Calculated properties

Task: estimate the optB86b-vdW result for VTa5N6 in P-62m.
Answer: theoretical E_gap 0.00 eV

Q: What does AM05 give for Ag3SbSe3 in R3c?
A: The theoretical min. direct gap is 1.134 eV.

Task: estimate the PBEsol result for InB2N2Sb in Cm (under 3 GPa pressure).
Answer: a-axis lattice constant 9.396 Å, unit-cell edge length b 2.622 Å, length of lattice vector c 7.192 Å, theoretical density 5.494 g cm⁻³, nearest-neighbor distance averaged over all atoms 1.717 Å and shortest Sb–neighbor distance in the first coordination shell 2.274 Å

Q: What does MACE-MPA-0 (machine-learned potential) give for a sheet of WSSe (+1.5% biaxial strain in its plane)?
A: The ΔE vs. the undeformed cell is 5.830 meV atom⁻¹ and the mean in-plane 2D stress (positive = tensile) is 1.982 N/m.

Task: estimate the PBEsol result for a two-dimensional crystal of MoVO5 (uniaxial strain of -1% in the sheet plane, transverse to the shortest primitive vector) (remark: doubtful).
Answer: maximum local spin moment 0.338 μB

Q: What does PBE+D3(BJ) give for ordered InSb0.8As0.2 in R3m?
A: The volume per atom is 34.0 Å³/atom.

Q: What does r2SCAN give for Pd3Cu2Au4Sb3 in P3m1?
A: The DOS within ~0.4 eV of EF is 0.455 states/eV per atom.

Q: What does PBEsol give for HgCr2S4 in Fd-3m?
A: The DOS within ~0.4 eV of EF is 0.250 states/eV per atom, the degree of spin polarisation around EF is 87.16 % and the maximum local spin moment is 2.861 μB.
When it is measured, the ordered moment is 2.71 μB (for Cr, 4.2 K).

Task: estimate the AM05 result for PbNiTh in P-62m (remark: doubtful: it includes the strain energy of another functional's geometry).
Answer: E_form -0.36 eV per atom

Q: What does SCC-DFTB (tight binding) give for 2H-Si (uniaxial strain ε = +1% along [1-100])?
A: The theoretical E_gap is 1.17 eV.
When unstrained Si (4-layer polytype, P63/mmc) is measured, the band gap is 1.2 eV (optical transmission).

Task: estimate the CHGNet 0.3.0 (machine-learned potential) result for orthorhombic LaScO3 in Pnma.
Answer: volume per atom 13.6 Å³/atom
Experiment gives it a volume of 13.31 Å³/atom (diffraction).

Task: estimate the r2SCAN result for AlScIn2N4 in Cm.
Answer: volume per atom 13.9 Å³/atom

Q: What does rev-vdW-DF2 give for ZnPbO2 in P4mm (under uniaxial strain of +2.4% in the [110] direction, other dimensions fixed)?
A: The ΔE vs. the undeformed cell is 5.105 meV atom⁻¹ and the stress along the uniaxial loading direction (positive for tension) is 4.407 GPa.

Q: What does PBE give for Mo in Im-3m (+1.5% biaxial strain in the (001) plane, other dimensions held)?
A: The nearest-neighbor distance averaged over all atoms is 2.762 Å, the shortest Mo–neighbor distance in the first coordination shell is 2.762 Å and the maximum first-shell bond length around molybdenum is 2.762 Å.

Task: estimate the WC result for Co4RuSi10 in C2/m.
Answer: volume per atom 13.0 Å³/atom

Task: estimate the PBEsol result for NiPt2CoSi4 in Pm (uniaxial strain ε = -2% along [001]).
Answer: maximum first-shell bond length around cobalt 2.413 Å and ⟨ε⊥⟩ 0.684 %

Task: estimate the PBE result for WHfO4 in P21 (biaxial ε∥ = -1.5%, (001) plane).
Answer: a-axis lattice constant 5.000 Å, unit-cell edge length b 4.966 Å, length of lattice vector c 5.442 Å, theoretical density 10.73 g cm⁻³, nearest-neighbor distance averaged over all atoms 2.068 Å and shortest Hf–neighbor distance in the first coordination shell 2.025 Å

Task: estimate the HSE06 result for WMoSe2Te2 in P3m1 (+0.75% uniaxial strain along [11-20]).
Answer: theoretical E_gap 0.91 eV

Q: What does SCAN give for Sr2PbZrO6 in Fm-3m?
A: The harmonic average of the effective mass of holes over crystal directions is 1.297 mₑ.

Task: estimate the PBE result for AlCuCs2I6 in Fm-3m (remark: without LO-TO splitting).
Answer: highest phonon wavenumber at q = 0 (without LO–TO splitting) 189 cm^-1

Task: estimate the GW (G0W0 from PBE) result for bromargyrite (AgBr) (under 6 GPa pressure).
Answer: theoretical min. direct gap 4.087 eV
Measurements on AgBr (phase not stated) at ambient pressure find a smallest direct gap of 4.44 eV (4.2 K, exciton peak plus binding energy, optical absorption).

Q: What does PBEsol give for BaFCl in P4/nmm (+1.5% biaxial strain in the (001) plane)?
A: The a-axis lattice constant is 4.406 Å, the length of lattice vector c is 7.037 Å, the theoretical density is 4.663 g cm⁻³, the nearest-neighbor distance averaged over all atoms is 2.800 Å, the shortest Ba–neighbor distance in the first coordination shell is 2.629 Å and the maximum first-shell bond length around barium is 2.629 Å.
Experiment gives unstrained BaFCl (P4/nmm) a = 4.394 Å. Experiment gives unstrained BaFCl (tetragonal, P4/nmm) a density of 4.51 g/cm³ (291 K).

Q: What does PBEsol give for AlCd in R-3m?
A: The transverse sound velocity vt of the polycrystalline aggregate is 1.741 km s⁻¹ and the Debye temperature from elastic constants is 219.2 K.

Q: What does PBEsol give for Al3Co3Ni2 in P4mm?
A: The volume per atom is 11.6 Å³/atom.